Calculated properties

* α-PbO2-type GeO2, +1.8% shear strain between [001] and [010]: PET-OMAD-S (machine-learned potential) total energy per atom referenced to zero strain 1.154 meV atom⁻¹, shearing stress (τ) 2.225 GPa
* Ag1 O1 Y1 (#129): DFT (PBEsol) heat of formation -2.07 eV per atom
* CdTlAs3O6 (R3): SevenNet-0 (machine-learned potential) volume per atom 21.7 Å³ per atom
* B2 Rh2 Y1 (#70): r2SCAN meta-GGA crystallographic density Dx 7.373 g/cm^3, mean nearest-neighbor separation 2.202 angstrom, a-axis length 6.182 angstrom, b-axis lattice constant 9.145 angstrom, lattice parameter c 10.08 angstrom, mean distance between the yttrium site and the 18 closest atoms 3.189 angstrom
* Ni1 O1 (#156): r2SCAN meta-GGA mean density of states in a window of roughly ±0.2 eV centred on EF 0.374 states/eV per atom, spin polarization P close to the Fermi level -99.99 %, highest spin magnetic moment among all atomic sites 1.658 μB; vs experimental value: Ni1 O1 (rock salt, Fm-3m): ordered moment = 2 μB (for Ni)
* Cs1 P2 Rb1 Sr2 (#99): PBEsol+D3 calculated smallest valence-to-conduction band gap at the same k-point 1.272 eV
* Cs1 Lu1 Se2 (#164): DFT (PBEsol) (remark: without LO-TO splitting) highest Γ-point phonon frequency 171 1/cm
* NaCaCdAs (F-43m): DFT (PBEsol) longitudinal sound velocity vl (polycrystalline) 3.936 km/s, transverse elastic wave velocity in the polycrystal 2.259 km/s, ΘD (elastic) 260.8 K
* Ga5AsSb4 (Cm): r2SCAN+SOC volume per atom 27.5 Å³ per atom
* Hf1 Pt1 S4 (#164), -2% biaxial strain in the (0001) plane: rVV10 frequency of the lowest Γ-point optical mode (negative values denote imaginary frequencies) 26.03 1/cm
* Cu1 Nb5 (#123): DFT (PBEsol) (remark: without LO-TO splitting) highest Γ-point phonon frequency 231 1/cm
* As2 Bi1 Sb1 (#160): PBEsol+D3 mean density of states in a window of roughly ±0.2 eV centred on EF 0.238 states/eV per atom
* L11 CuNi: optB86b-vdW calculated band-gap energy 0.00 eV
* S1 Se2 Sn4 Te1 (#25): HSE06 hybrid DFT volume per atom 28.5 Å³ per atom
* Ba10MgCd (I4/mmm): MACE-MPA-0 (machine-learned potential) heat of formation -0.06 eV per atom
* Ba2TaO4 (I4/mmm), at 2 GPa: HSE12 frequency of the lowest Γ-point optical mode (negative values denote imaginary frequencies) 89.00 1/cm
* Br8 Hf1 Th1 (#119): PET-MAD-S 1.6 (machine-learned potential) volume per atom 30.1 Å³ per atom
* F6 K2 Mg1 Zn1 (#225): DFT (PBEsol) conduction-band effective mass 0.51 mₑ
* Mg2GeO4 (Imma), +2% uniaxial strain along [001]: rigid-ion Morse (force field) volume per atom 10.6 Å³ per atom; vs experimental value: unstrained Mg2GeO4 (Fd-3m): volume = 10.01 Å³/atom (diffraction)
* Mg1 O2 Sr1 (#129): r2SCAN meta-GGA εs 18.7
* L12 PtNi3 (#221): DFT-LDA (remark: without LO-TO splitting) highest Γ-point phonon frequency 275 1/cm
* BaSrIr4Ge4 (Cmmm): DFT (PBEsol) heat of formation -0.63 eV per atom
* O6 Pd2 Zr1 (#162): HSE06 hybrid DFT calculated band-gap energy 2.74 eV
* Cu2 Si1 (#63): PET-MAD-S 1.6 (machine-learned potential) frequency of the lowest Γ-point optical mode (negative values denote imaginary frequencies) 67.90 1/cm